{"formula": "CaMnCoSi2", "sg": "P4/nmm", "case": "double counting: fixed, kelvin: 600", "xc": "PBEsol+DMFT at 600 K with a fixed double counting", "magnetic-ion share of the DMFT DOS at the gap edge where that share is smaller (0 if gapless or if a wide band sets the gap) [%]": 0.0}
{"formula": "EuBe3Al2O7", "sg": "P3m1", "xc": "r²SCAN", "density [g/cm3]": 4.68, "decomposition energy (negative if stable) [meV per atom]": 61, "cohesion energy [eV per atom]": 6.21}
{"formula": "Ta4B2N3", "sg": "P-6m2", "xc": "GGA-PBE", "density [g/cm3]": 13.99, "decomposition energy (negative if stable) [meV per atom]": 119, "cohesion energy [eV per atom]": 7.69, "D(EF) [per eV per atom]": 0.34}
{"formula": "LaMnSbO", "sg": "P4/nmm", "xc": "r²SCAN+U", "theoretical E_gap [eV]": 1.0}
{"formula": "LiScZrO4", "sg": "P2/c", "xc": "HSE", "theoretical minimum direct band gap [eV]": 5.81}
{"formula": "Tl4CaO3", "sg": "R3m", "xc": "r²SCAN+rVV10", "net spin moment [Bohr magnetons per atom]": 0.0}
{"formula": "CsMg(N3)3", "sg": "R-3m", "xc": "r²SCAN", "theoretical E_gap [eV]": 3.9}
{"formula": "Mg2Pd", "sg": "Fm-3m", "xc": "GGA-PBE", "density [g/cm3]": 4.08, "decomposition energy (negative if stable) [meV per atom]": 120, "cohesion energy [eV per atom]": 2.65, "D(EF) [per eV per atom]": 0.32}
{"formula": "Ru4Pt5Sb", "sg": "Cmmm", "xc": "r²SCAN", "theoretical E_gap [eV]": 0.0}
{"formula": "Ti2SnB", "sg": "R-3m", "xc": "BEEF-vdW", "average volume per atom [Å³/atom]": 15}
{"formula": "AgVF7", "sg": "C2/m", "xc": "r²SCAN+U", "density [g/cm3]": 4.21, "decomposition energy (negative if stable) [meV per atom]": 40}
{"formula": "CsKPd2F6", "sg": "Fm-3m", "xc": "r²SCAN+rVV10", "ΔHf [eV per atom]": -2.2}
{"formula": "BaTiS3", "sg": "Cm", "observed": "BaTiS3 (hexagonal, P63cm): band gap 0.3 eV (approximate value)", "xc": "HSE", "theoretical E_gap [eV]": 0.9}
{"formula": "MnBr2", "sg": "P-3m1", "observed": "density 4.385 g/cm³ (298 K, specific gravity 25/4 C), cohesive energy 3.09 eV per atom (heats of formation)", "xc": "r²SCAN", "density [g/cm3]": 4.23, "cohesion energy [eV per atom]": 3.20}
{"formula": "KYMn2Te4", "sg": "Cm", "xc": "r²SCAN", "average volume per atom [Å³/atom]": 32}
{"formula": "CsRb2PdF5", "sg": "P4/mbm", "xc": "r²SCAN+rVV10", "net spin moment [Bohr magnetons per atom]": 0.0}
{"formula": "KNi2Te2", "sg": "I4/mmm", "case": "NM calculation", "xc": "r²SCAN+rVV10", "average volume per atom [Å³/atom]": 23}
{"formula": "lithium carbonate (Li2CO3)", "sg": "Cmc21", "observed": "Li2CO3 (C2/c): optical gap 7.5 eV (roughly, between 7.1 and 7.6 eV by the onset's assumed shape, at 295 K, by reflection electron energy loss spectroscopy)", "xc": "HSE", "theoretical E_gap [eV]": 7.3}
{"formula": "Ca3MnSnTe2", "sg": "P4/nmm", "xc": "r²SCAN", "density [g/cm3]": 4.42, "decomposition energy (negative if stable) [meV per atom]": 12, "cohesion energy [eV per atom]": 3.79}
{"formula": "SrFeAlO4", "sg": "P63", "xc": "r²SCAN+U", "highest magnetic moment on any atom [μB]": 3.72, "volume magnetization μ0M [T]": 0.00, "E(lowest non-FM order) − E(FM) [meV per magnetic atom]": -4}
{"formula": "SrCoSi", "sg": "P4/nmm", "xc": "r²SCAN", "density [g/cm3]": 4.23, "decomposition energy (negative if stable) [meV per atom]": -16, "cohesion energy [eV per atom]": 4.15, "D(EF) [per eV per atom]": 0.48}
{"formula": "Ta5As4", "sg": "I4/m", "observed": "volume 18.29 Å³/atom (diffraction)", "xc": "GGA-PBE", "average volume per atom [Å³/atom]": 19}
{"formula": "BaMo3Te3", "sg": "P63/m", "xc": "r²SCAN+rVV10", "average volume per atom [Å³/atom]": 26}
{"formula": "NaEuTiO4", "sg": "P4/nmm", "xc": "the Hubbard-I limit (on PBEsol, with multiplets scaled to measurement)", "valence-band-to-4f charge-transfer energy [eV]": 2.98, "rare-earth valence (Hubbard-I)": 3}
{"formula": "Na3TcO4", "sg": "Pmn21", "xc": "r²SCAN", "net spin moment [Bohr magnetons per atom]": 0.0}
{"formula": "CsHgPb", "sg": "I-4", "xc": "r²SCAN", "net spin moment [Bohr magnetons per atom]": 0.0}
{"formula": "V6O11", "sg": "P-1", "xc": "r²SCANh", "highest magnetic moment on any atom [μB]": 1.40, "volume magnetization μ0M [T]": 0.55, "E(lowest non-FM order) − E(FM) [meV per magnetic atom]": 4}
{"formula": "KFeS2", "sg": "C2/c", "case": "transition: Néel", "observed": "Néel temperature 250 K (single crystal, neutron diffraction)", "xc": "r²SCAN linear response, Monte Carlo", "Néel point calculated by the linear-response method [K]": 351}
{"formula": "VRhPt", "sg": "Cmmm", "xc": "r²SCAN", "bulk elastic modulus [GPa]": 243}
{"formula": "LiLuO2", "sg": "I41/amd", "xc": "HSEsol", "theoretical minimum direct band gap [eV]": 5.83, "density [g/cm3]": 7.61}
{"formula": "La2SbO2", "sg": "I4/mmm", "xc": "HSE", "ΔHf [eV per atom]": -2.8}
{"formula": "BaBe2(BO3)2", "sg": "C2/c", "xc": "r²SCAN", "density [g/cm3]": 3.75, "decomposition energy (negative if stable) [meV per atom]": 79, "cohesion energy [eV per atom]": 6.43}